{"formula": "ZrSrO₂Te", "sg": "P4mm", "xc": "HSE06 hybrid DFT", "computed Eg^dir [eV]": 2.557}
{"formula": "cubic BAs", "sg": "F-43m", "case": "+1% uniaxial strain along [001]", "xc": "DFT (PBEsol)", "computed Eg^dir [eV]": 3.187, "observed": "unstrained BAs (zinc blende, F-43m): smallest direct gap = 4.12 eV (300 K, spectroscopic ellipsometry)"}
{"formula": "VAg₂PO₆", "sg": "C2/m", "case": "-2% (010) biaxial strain", "xc": "DD-r2SCANH", "computed Eg^dir [eV]": 3.695}
{"formula": "perovskite strontium germanate", "case": "under 10 GPa", "xc": "HSE06 hybrid DFT", "computed Eg^dir [eV]": 3.483, "observed": "SrGeO3 (cubic perovskite, Pm-3m) at ambient pressure: smallest direct gap = 3.5 eV"}
{"formula": "scheelite calcium tungstate", "case": "sheared by +3.38% between the [110] and [001] axes", "xc": "optB86b-vdW", "computed Eg^dir [eV]": 4.271}
{"formula": "cubic inverse perovskite Sr₃SiO", "xc": "r2SCAN meta-GGA", "remark": "doubtful: the gap is so narrow that the bands may be crossed or inverted", "computed Eg^dir [eV]": 0.083, "observed": "Sr3SiO (Pnma): band gap = 0.84 eV (powder, diffuse reflectance)"}
{"formula": "YAgTe2", "sg": "P2/m", "xc": "HSE06 hybrid DFT", "computed Eg^dir [eV]": 1.826, "hole effective mass (harmonic mean over directions) [m_e]": 0.271}
{"formula": "LiBSe₂", "sg": "I-42d", "xc": "RS-DDH", "computed Eg^dir [eV]": 3.074}
{"formula": "RbY2InS4", "sg": "P-6m2", "case": "+1% biaxial strain in the (11-20) plane", "xc": "DD-RSH-CAM", "computed Eg^dir [eV]": 3.410}
{"formula": "KRb3Sr4Bi4", "sg": "I4mm", "case": "+3.6% biaxial strain in the (001) plane", "xc": "HSE06 hybrid DFT", "computed Eg^dir [eV]": 1.254, "energy relative to the unstrained structure [meV/atom]": 7.323, "average in-plane stress (tensile positive) [GPa]": 0.636}
{"formula": "ZnBeTe₂", "sg": "P3m1", "case": "-1.5% (0001) biaxial strain", "xc": "M05", "computed Eg^dir [eV]": 3.602}
{"formula": "AlGa₂In₃Sb₆", "sg": "C222", "xc": "HSE06 hybrid DFT", "computed Eg^dir [eV]": 0.562}
{"formula": "ordered Ga₀.₂Al₀.₈As₀.₈Sb₀.₂", "sg": "Imm2", "case": "lattice fixed to that of InAl₄As₄Sb", "xc": "HSE06 hybrid DFT", "computed Eg^dir [eV]": 1.629}
{"formula": "LiAl2TaO6", "sg": "Pnnm", "xc": "HSE06 hybrid DFT", "computed Eg^dir [eV]": 5.508}
{"formula": "ordered Sc₀.₅In₀.₅N", "sg": "I4₁/amd", "xc": "LDA (VWN)", "computed Eg^dir [eV]": 1.653}
{"formula": "gallium vanadate", "sg": "I-4", "xc": "PBEsol+U", "computed Eg^dir [eV]": 3.799}
{"formula": "BiInCd₂O₆", "sg": "R3", "xc": "PBE0+SOC", "computed Eg^dir [eV]": 2.168, "G_VRH [GPa]": 61.50, "VRH-averaged elastic modulus E [GPa]": 162.6, "C11 [GPa]": 268.0, "C12 [GPa]": 139.4, "C13 [GPa]": 101.6}
{"formula": "NaZnSH", "sg": "R-3m", "xc": "r2SCAN meta-GGA", "computed Eg^dir [eV]": 3.365}
{"formula": "SnLiNaF₆", "sg": "P312", "case": "lattice fixed to that of NaLiTiF₆", "xc": "r2SCAN meta-GGA", "computed Eg^dir [eV]": 6.435}
{"formula": "Zn₂MgO₃", "sg": "Cmc2₁", "xc": "HISS+SOC", "computed Eg^dir [eV]": 4.077, "observed": "Zn2MgO3 (alloy, P63mc): band gap = 3.99 eV (film, optical transmission)"}
{"formula": "Al4Te3SeAt4", "sg": "P1", "case": "at 1 GPa", "xc": "DD-PBE0", "computed Eg^dir [eV]": 2.055}
{"formula": "CsHSe3", "sg": "P21", "xc": "HSE06 hybrid DFT", "computed Eg^dir [eV]": 2.301, "hole effective mass (harmonic mean over directions) [m_e]": 2.272, "G_VRH [GPa]": 3.72, "VRH-averaged elastic modulus E [GPa]": 9.21, "Poisson's ratio (Voigt–Reuss–Hill average)": 0.237, "aggregate compressional wave velocity VP [km/s]": 1.725}
{"formula": "Ba2CaH6", "sg": "Fm-3m", "xc": "DD-RSH-CAM", "computed Eg^dir [eV]": 4.088}
{"formula": "RuAsTe", "sg": "P2₁/c", "case": "sheared by +3.6% between the [100] and [010] axes", "xc": "RS-DDH", "computed Eg^dir [eV]": 1.491}
{"formula": "cadmium titanate", "sg": "R3c", "xc": "HSE06 hybrid DFT", "computed Eg^dir [eV]": 3.943, "observed": "CdTiO3 (Pnma): band gap = 2.8 eV (powder, diffuse reflectance)"}
{"formula": "Ga₂CuPSe₂", "sg": "I-4m2", "case": "lattice fixed to that of CuIn₂PSe₂", "xc": "HSE06 hybrid DFT", "computed Eg^dir [eV]": 0.581}
{"formula": "TlGeGaF₆", "sg": "P3", "xc": "DFT-LDA", "computed Eg^dir [eV]": 4.247}
{"formula": "BiSbV₂O₈", "sg": "P2", "case": "+1.5% (100) biaxial strain", "xc": "HSE06 hybrid DFT", "computed Eg^dir [eV]": 3.616}
{"formula": "ordered Mg₀.₂Zn₀.₈S", "sg": "I-4", "xc": "HSE12s", "computed Eg^dir [eV]": 3.750}
{"formula": "ZrSi₅N₈", "sg": "R-3m", "case": "lattice fixed to that of ZrGe₅N₈", "xc": "DD-RSH-CAM", "computed Eg^dir [eV]": 2.520}
{"formula": "MgMoN2", "sg": "P63/mmc", "case": "-4.5% biaxial strain in the (10-10) plane, other dimensions held", "xc": "r2SCAN meta-GGA", "computed Eg^dir [eV]": 1.502}
{"formula": "GaRbAsH", "sg": "P3m1", "case": "lattice fixed to that of RbAlAsH", "xc": "GW (G0W0 from HSE06)", "computed Eg^dir [eV]": 2.212}